First-principles data

MgCd2Hg2Se5 in C2221 | r²SCAN | atomic volume: 28.6 A^3/atom
Ti2TaNbC3 in Cm | PET-OMat-S (machine-learned potential) | atomic volume: 12.1 A^3/atom
Ti3ZrC4 in Cmmm | MACE-MPA-0 (machine-learned potential) | atomic volume: 11.0 A^3/atom
manganese(III) oxide in No. 148, (0001) plane strained biaxially by -3% | GGA-PBEsol | atomic volume: 9.1 A^3/atom; vs expt.: unstrained Mn2O3 (R-3): volume 9.87 Å³/atom (diffraction)